DFT results

compound  space group  case  functional  remark  result  experiment
SrPtSn  Pnma  axes b < a < c  DFT (r2SCAN)  -  a-axis lattice constant 7.696 angstrom; lattice constant b 4.746 angstrom; c-axis lattice parameter 8.011 angstrom  a = 7.642, b = 4.707, c = 7.996 Å (powder X-ray diffraction, on the paper's own axes)
monoclinic HfO2  -  substitutional Zr on the Hf site, neutral, 1e20 defects/cm³  r2SCAN + T-matrix and Boltzmann transport  this method missed its lab check; the host's anharmonic force constants fit less well than usual  mean phonon relaxation rate due to defect scattering at 1.5 THz 0.28 ns⁻¹; mean phonon relaxation rate due to defect scattering at 2 THz 0.90 ns⁻¹; mean phonon relaxation rate due to defect scattering at 3 THz 5.9 ns⁻¹; mean phonon relaxation rate due to defect scattering at 4 THz 24 ns⁻¹; mean phonon relaxation rate due to defect scattering at 6 THz 38 ns⁻¹; mean phonon relaxation rate due to defect scattering at 8 THz 49 ns⁻¹  -
reaction NbI5* + SiH3* → NbI4* + SiH3I* on the Si-terminated NbSi2(10-12) surface  -  -  rev-vdW-DF2  this method missed its lab check; only an estimate, as no saddle converged  energy barrier measured from the isolated adsorbed reactants 0.83 eV  -
Ga in place of one Al atom 2.1 Å below the Al/Ni-terminated NiAl(110) surface  -  -  RPBE on rescaled rev-vdW-DF2 geometries  the same calculation in rev-vdW-DF2 missed its lab check on pure metals  substitutional impurity formation energy (μ_Ga set by gaseous GaH3 minus 3/2 H2, μ_Al by bulk solid Al) -0.57 eV; energy of segregation from the corresponding site 4.2 Å deep to this site (negative if favorable) 0.00 eV  -
neutral V atom interacting with a neutral Rb atom in vacuum  -  lowest electronic state found, spin-unrestricted  scalar-relativistic r2SCAN  -  S² expectation value at an internuclear distance of 1.2 Å 6.01; S² expectation value at an internuclear distance of 1.3 Å 6.01; S² expectation value at an internuclear distance of 1.4 Å 6.02; S² expectation value at an internuclear distance of 1.5 Å 6.03; S² expectation value at an internuclear distance of 1.6 Å 6.05; S² expectation value at an internuclear distance of 1.8 Å 6.12  -
reaction Ru(C6H6)(chd)* → Ru(cyclo[CCHCHCHCHCH])(chd)* + H* on Ru(0001) precovered with 7.5 NH per nm²  -  1.59 nm² cell, chd: 1,3-cyclohexadiene  r2SCAN+rVV10//rev-vdW-DF2  the same calculation in rev-vdW-DF2 missed its lab check on clean surfaces' barriers  activation barrier relative to the adsorbed reactant 0.92 eV; apparent activation barrier, referenced to the gas-phase reactant -0.18 eV  -
gaseous AlMe2(NEtMe)  -  name: (ethylmethylamido)dimethylaluminium  PBE0-D3(BJ)//ωB97X-D3(BJ)  not checked against measurements; the ion is at best metastable  adiabatic electron affinity (AEA) -0.11 eV; VDE of the anion 0.52 eV  -
a 5-layer stack of MoS2 in AbA BaB AcA BaB AbA stacking  -  sites lettered from the bottom, anions in capitals  optB86b-vdW  not checked against measurements  a (constrained to the monolayer lattice constant a_ML) 3.161 angstrom; layer-layer binding energy per vdW interface 25.28 meV/Å^2; electrostatic potential step Δφ across the slab (vacuum above minus below) 0.0 mV; perpendicular 2D polarization P_⊥ (positive from bottom to top) 0.000 pC/m  -
MoOI adsorbed on Si-terminated t-MoSi2(112)  -  -  optB88-vdW//rev-vdW-DF2  the same calculation in rev-vdW-DF2 missed its lab check  ΔE_ads (negative for stable adsorption) -5.80 eV; ΔE_form (ref. Mo(s), HI(g), H2O(g), H2(g)) -2.64 eV  -
Ru monomer on W(110) with a quarter of the first-layer atoms replaced by Al  -  -  RPBE  the same calculation in r2SCAN+rVV10 missed its lab check on metal adatoms; the added element's arrangement is assumed  E_ads (vs. isolated atom, negative = bound) -5.870 eV  -
amorphous SiO2 surface with 4.1 OH nm⁻²  -  etch step (*O)3Si(OH) + H2O(g) → (*O)2Si(OH)2 + *OH (H2O breaking the Si-O back bond), at a site where one Si atom starts bonded to O at 1.59, O at 1.61, O at 1.64, O at 1.65 Å, 1.45 nm² cell  r2SCAN+rVV10  one patch of a glass that a learned potential made; one site of one small amorphous model; the surface is metastable, as it has a lower form  ΔZPE of activation from the adsorbed state -0.04 eV; zero-point energy correction to the transition-state energy, relative to the separated reactants 0.07 eV; ΔZPE_ads (before reaction) 0.11 eV; zero-point energy correction to the reaction energy, from separated reactants to product 0.08 eV  -
Os2Al3  I4/mmm, tetragonal  Al–vacancy pair on the Os sublattice  RPBE  the same calculation in r2SCAN missed its lab check on diffusion in compounds; a lower path may exist; uses lower magnetic states in which it wasn't relaxed  migration barrier along c 2.70 eV; c-axis diffusion activation energy Q, E_f + E_m, stoichiometric composition at 300 °C 5.31 eV  -